DFT results

PBE gives Ag6 In1 Zn1 (space group P4/mmm) a V/N of 18 A^3/atom. RPBE gives BeGeP2 (space group I-42d) (+3% uniaxial strain along [001]) a theoretical bandgap energy of 0.9 eV. mBJ predicts that Ga5 N6 Sc1 (space group R3) has a conduction-band effective mass of 0.28 m₀. PBEsol predicts that K4HgCS (space group R3m) (-1% biaxial strain in the (0001) plane) has an a-axis length of 5.319 Å, a c lattice constant of 25.17 Å, a crystallographic density D_x of 3.240 g cm⁻³, a nearest-neighbor distance averaged over all atoms of 2.689 Å, a minimum first-shell distance around Hg of 1.996 Å and a longest Hg–neighbour distance in the first coordination sphere of 1.996 Å. PBEsol gives LaLuO3 (space group P3m1) (+0.75% uniaxial strain along [11-20]) an E_strained − E_unstrained of 0.038 meV atom⁻¹ and an axial stress under uniaxial loading (tensile positive) of 0.158 GPa. PBE+D3(BJ) predicts that Hg4Sb (space group R-3m) (at 3 GPa) has an electronic DOS in a window of about ±0.2 eV centered on the Fermi energy of 0.362 states/eV per atom. PBE+D3(BJ) predicts that Al8 S1 Se3 Te4 (space group P3m1) (-3.6% biaxial strain in the (0001) plane) (remark: doubtful) has a conduction-band effective mass of 0.59 m₀. SCAN predicts that Hf3SnO8 (space group P-4m2) (remark: doubtful: it includes the strain energy of another functional's geometry) has an enthalpy of formation of -3.3 eV/atom. BLYP predicts that Li3CrS4 (space group P-43m) has a K_0 of 11 GPa. r2SCAN predicts that Co1 Ge4 Ni2 Ti1 (space group Pm) (+3% biaxial strain in the (100) plane) has an electronic DOS in a window of about ±0.2 eV centered on the Fermi energy of 0.418 states/eV per atom. Experiment gives VMn (Pm-3m) a volume of 12.19 Å³/atom (diffraction). WC predicts that CsCl-type VMn has a V/N of 12 A^3/atom. LDA gives Mo1 O4 Se1 (space group P2/m) (at 7.5 GPa) a V/N of 11 A^3/atom. PET-OMat-S+D3(BJ) (machine-learned potential) predicts that Be2 Mg1 Se6 Zn3 (space group P31m) (remark: without LO-TO splitting) has a maximum zone-center phonon frequency (no LO-TO splitting) of 500 cm-1. TPSS gives delta-TiN (-3.6% uniaxial strain along [111], other dimensions held) an electronic DOS in a window of about ±0.2 eV centered on the Fermi energy of 0.397 states/eV per atom, an average v_F of 7.331 10⁵ m/s, an E_strained − E_unstrained of 21.73 meV atom⁻¹ and an axial stress under uniaxial loading (tensile positive) of -19.40 GPa. As measured, GaSb (F-43m) has a shear modulus of 34.2 GPa (isotropic average of measured elastic constants), a Young's modulus of 76 GPa (sphalerite), a C11 of 88.34 GPa (single crystal, 300 K), a C12 of 40.4 GPa (single crystal, 298 K, adiabatic), a C44 of 43.16 GPa (298 K, ultrasonic wave velocities) and a Poisson's ratio of 0.3 (sphalerite). PBE predicts that zincblende GaSb has a modulus of rigidity (Hill average) of 29.02 GPa, an E_Hill of 71.85 GPa, a second-order elastic constant C11 of 73.45 GPa, a second-order elastic constant C12 of 31.82 GPa, a second-order elastic constant C44 of 36.26 GPa and a Hill-averaged Poisson ratio of 0.238. LDA predicts that a two-dimensional crystal of Te2 Zr1 has an electronic DOS in a window of about ±0.2 eV centered on the Fermi energy of 0.341 states/eV per atom. As measured, unstrained ZrO2 (P42/nmc) has a volume of 11.13 Å³/atom (diffraction). rigid-ion Morse (force field) predicts that t-ZrO2 (-1.2% biaxial strain in the (110) plane) (remark: doubtful) has a V/N of 11 A^3/atom. GLLB-SC predicts that Br1 I2 Tl3 (space group P-6m2) has a hole conductivity effective mass (directional harmonic mean) of 0.437 m₀. r2SCAN predicts that ordered PtSi0.25Ge0.75 (space group Pm) (+1% biaxial strain in the (001) plane) has an a-axis length of 5.804 Å, a length of lattice vector b of 3.712 Å, a c lattice constant of 6.040 Å, a crystallographic density D_x of 13.10 g cm⁻³, a nearest-neighbor distance averaged over all atoms of 2.465 Å and a minimum first-shell distance around Pt of 2.395 Å. PBE gives Cd2 Mg1 O6 Zn3 (space group Cm) (+2% biaxial strain in the (100) plane, other dimensions held) a hole conductivity effective mass (directional harmonic mean) of 0.389 m₀ and an average in-plane stress (tensile positive) of 4.459 GPa. MS2 gives VS2 (space group P-3m1) an electronic DOS in a window of about ±0.2 eV centered on the Fermi energy of 0.682 states/eV per atom and an average v_F of 3.398 10⁵ m/s. PBEsol gives O1 Pb2 S1 (space group R-3m) an electronic DOS in a window of about ±0.2 eV centered on the Fermi energy of 0.020 states/eV per atom. Experimentally, InP (F-43m) has a highest zone-centre phonon of 302 cm⁻¹ (zinc blende, confocal micro-Raman). LDA gives cubic InP (space group F-43m) (remark: without LO-TO splitting) a maximum zone-center phonon frequency (no LO-TO splitting) of 307 cm-1. PBEsol predicts that TaMo3As4 (space group P-6m2) (+2% uniaxial strain along [0001]) has an electronic DOS in a window of about ±0.2 eV centered on the Fermi energy of 0.385 states/eV per atom, an E_strained − E_unstrained of 5.482 meV atom⁻¹ and an axial stress under uniaxial loading (tensile positive) of 5.305 GPa.